Calculated properties

RPA@r2SCAN predicts that K2MnH6 in Fm-3m (remark: doubtful: it includes the strain energy of another functional's geometry) has an E_form of -0.15 eV/atom.
DFT-r2SCAN gives a neutral Ba vacancy (site 3 of 3) in ordered BaSe0.25Te0.75 in Pmmm (32-atom supercell) (remark: doubtful: the moment doesn't fit the electron count, so bands are partly filled on this k-mesh) a calculated largest energy gap near the Fermi level of 2.057 eV and a calculated energy of the lowest unoccupied state relative to the highest occupied state of 0.000 eV.
PBE0 predicts that a neutral Al vacancy (site 2 of 2) in ordered In0.25Ga0.25Al0.5P in R3m (32-atom supercell) (remark: doubtful: the moment doesn't fit the electron count, so bands are partly filled on this k-mesh) has a calculated largest energy gap near the Fermi level of 0.957 eV, a calculated energy of the lowest unoccupied state relative to the highest occupied state of 0.000 eV, a M_tot per cell of 1.998 Bohr magnetons and a highest spin moment of any atom of 0.245 Bohr magnetons.
PBEsol+DMFT gives a neutral Se vacancy in Cr5Te6Se2 in C2/m (26-atom supercell) a largest long-lived d-shell local moment in the paramagnetic state of 3.727 Bohr magnetons and a maximum equal-time d-shell moment of 3.894 Bohr magnetons.
DFT-r2SCAN gives Au at the Mn position in L12 MnNi3 (1 in every 8 substituted) a length of lattice vector a of 3.565 Å, an average bond length at the dopant site (12 nearest neighbors) of 2.560 Å and a relative change in mean atomic volume of 1.444 %.
rSCAN predicts that Mg2Si in Fm-3m (remark: doubtful: it includes the strain energy of another functional's geometry) has an E_form of -0.22 eV/atom. Experiment gives Mg2Si (Fm-3m) a formation enthalpy of -67 kJ/mol.
DFT-r2SCAN predicts that VW4Ge2Si8 in Fmm2 has a length of lattice vector a of 4.557 Å, a unit-cell edge length b of 22.74 Å and a unit cell dimension c of 7.874 Å.
r2SCAN+SOC gives a neutral Sb vacancy (site 3 of 3) in In4AlP2Sb3 in P1 (30-atom cell, from the pure elements) (remark: doubtful: it includes the strain energy of another functional's geometry) a defect formation enthalpy ΔHf of 2.46 eV.
DFT-r2SCAN gives Se substituting for S in CsYbS2 in P63/mmc (1 in 16) a length of lattice vector a of 4.069 Å, a unit cell dimension c of 16.03 Å, an average bond length at the dopant site (3 nearest neighbors) of 2.851 Å and a relative change in mean atomic volume of 0.807 %.
DFT-r2SCAN gives Zn at the Ti position in D019 Ti3Al (1 in every 18 substituted) a length of lattice vector a of 5.749 Å, a unit cell dimension c of 4.617 Å, an average bond length at the dopant site (12 nearest neighbors) of 2.850 Å and a relative change in mean atomic volume of -0.681 %.
DFT-r2SCAN predicts that Nb14MoRh in P4/mmm has a near-Fermi-level density of states (DOS, window half-width ≈ 0.4 eV) of 1.019 states/eV per atom.
BLYP predicts that the Hf2Al (100) surface in I4/mcm (13.5-Å-thick slab) has a work function of 2.58 eV.